DFT results

With GGA-PBEsol, we obtain for Mg3Se2S (space group #36) (under biaxial strain of +1.5% in the (010) plane, other dimensions fixed) a mean nearest-neighbor separation of 2.511 angstrom, a shortest S–neighbor distance in the first coordination shell of 2.470 angstrom and a largest S–ligand distance in the first coordination shell of 2.481 angstrom. With GGA-PBE, we obtain for GeSb2Te4 (space group R-3m) (+1.5% biaxial strain in the (10-10) plane, other dimensions held) a computed E_gap of 0.0 eV. Calculations on BaFCl (space group #129) with PBEsol+D3 yield a me* of 0.53 m_0. Calculations on InGaO3 (space group #155) (biaxial ε∥ = -1.5%, (10-10) plane) with GGA-PBE yield an average volume per atom of 11 Å³/atom. Experimentally, unstrained InGaO3 (P63/mmc) has a volume of 11.42 Å³/atom (diffraction). Calculations on Nb2MoGeSi5 (space group #8) with PET-OMat-S (machine-learned potential) yield a formation energy of -0.4 eV atom⁻¹. With GGA-PBE, we obtain for Sn3HfF10 (space group Pmmm) (at 9 GPa) a largest Hf–ligand distance in the first coordination shell of 2.161 angstrom and a ΔV/V0 of -9.069 %. With PET-OMat-S (machine-learned potential), we obtain for Li4VO4 (space group #82) a B0 of 56 GPa. Calculations on CaHgOS (space group #186) with GGA-PBEsol yield a hole conductivity effective mass (directional harmonic mean) of 0.376 m_0, a GH of 20.35 GPa, a Young's modulus E in the Hill approximation of 55.61 GPa, a single-crystal elastic constant C11 of 104.0 GPa and a single-crystal elastic constant C12 of 55.81 GPa. With r²SCAN, we obtain for LaFe3Sn2 (space group #191) (biaxial ε∥ = +1.6%, (0001) plane) a magnetic moment per atom of 1.2 μB per atom. With PBE+U, we obtain for Ni6CuO8 (space group #225) a magnetic moment per atom of 0.0 μB per atom. With GFN1-xTB (tight binding), we obtain for HfSi2N4 (space group #160) a me* of 2.78 m_0. Calculations on potassium nitrite (KNO2) (space group #8) with GGA-PBEsol (remark: without LO-TO splitting) yield a highest phonon wavenumber at q = 0 (without LO–TO splitting) of 1332 cm⁻¹. Calculations on Tb2Tl2V2O7 (space group #164) with r²SCAN (remark: 4f levels left out) yield a computed k-mesh bandgap (can be wider than the actual bandgap, values under 0.1 eV given as 0) of 0.39 eV. Calculations on Li2HgSiTe4 (space group I-42m) with MACE-MPA-0+D3(BJ) (machine-learned potential) yield a lowest q = 0 optical phonon frequency ν_opt (minus sign if imaginary) of 29.69 cm⁻¹. Calculations on Zr6FeTe2 (space group #189) with LDA yield an electronic density of states near the Fermi level (within about 0.2 eV) of 0.903 states/eV per atom. Calculations on InAuPdBi (space group #216) with PET-OMat-S (machine-learned potential) yield a lowest q = 0 optical phonon frequency ν_opt (minus sign if imaginary) of -28.69 cm⁻¹. With GGA-PBE, we obtain for Mo6PbSe4S4 (space group P-1) (+1% biaxial strain in the (001) plane) (remark: doubtful: the average over energy may be far from the value at the Fermi level itself, and can even change the other way) an electronic density of states near the Fermi level (within about 0.4 eV) of 0.452 states/eV per atom. Calculations on AlB3N4 (space group #44) (P = 4.5 GPa) with GFN1-xTB (tight binding) (remark: doubtful) yield a hole conductivity effective mass (directional harmonic mean) of 1.303 m_0. Calculations on CdHgS2 (space group #160) with GGA-PBE yield a B0 of 52 GPa. With r²SCAN, we obtain for YScInN3 (space group #156) an average high-frequency dielectric constant of 8.275. With GGA-PBE, we obtain for Pb2TeS (space group #166) a crystal density of 7.685 g/cm^3, a mean nearest-neighbor separation of 3.092 angstrom, a cell length a of 4.441 angstrom, a unit-cell parameter c of 21.78 angstrom and a ⟨d⟩ from the Pb site to its 6 NNs of 3.145 angstrom. Calculations on cuprite copper(I) oxide with HSE06+D3(BJ) yield a computed smallest valence-to-conduction band gap at the same k-point of 2.046 eV. In the lab, it shows a band gap of 2.17 eV (300 K, direct). Calculations on SiGe (space group #194) with GGA-PBE yield an average volume per atom of 18 Å³/atom. With GGA-PBEsol, we obtain for indium monotelluride (InTe) (space group #216) a crystal density of 4.852 g/cm^3, a mean nearest-neighbor separation of 2.998 angstrom, a cell length a of 6.924 angstrom and a shortest In nearest-neighbor distance of 2.998 angstrom. Experimentally, InTe (tetragonal, I4/mcm) has a density of 6.29 g/cm³. Calculations on In2B2SbP3 (space group #42) with PET-OMat-S (machine-learned potential) yield an average volume per atom of 20 Å³/atom. Calculations on PbZn3S4 (space group #156) with B3LYP yield a computed smallest valence-to-conduction band gap at the same k-point of 2.384 eV. Calculations on Cd2ZnI6 (space group P-3m1) with PBE+D3(BJ) (remark: without LO-TO splitting) yield a highest phonon wavenumber at q = 0 (without LO–TO splitting) of 162 cm⁻¹. With HSE06@PBE, we obtain for Mo2Se3Te (space group P3m1) a computed smallest valence-to-conduction band gap at the same k-point of 1.605 eV. In experiments on Mo2Se3Te (alloy, P63/mmc), the optical gap is 1.42 eV (1 layer, photoluminescence peak). Calculations on InGa2AlSb4 (space group #160) (+1.5% uniaxial deformation along [0001]) with r²SCAN yield an elastic strain energy of 1.983 meV per atom and a σ_uniaxial (tensile > 0) of 1.382 GPa. With MACE-MPA-0 (machine-learned potential), we obtain for Cd6S5Te (space group #156) (biaxial ε∥ = -0.75%, (0001) plane) an average volume per atom of 28 Å³/atom. With GGA-PBEsol, we obtain for Ga4Al3As7 (space group #160) a formation energy of -0.4 eV atom⁻¹. Calculations on In5P2Sb3 (space group #160) (under biaxial strain of -2.25% in the (11-20) plane, other dimensions fixed) with GGA-PBEsol yield an elastic strain energy of 12.02 meV per atom and an average in-plane stress (tensile positive) of -2.899 GPa.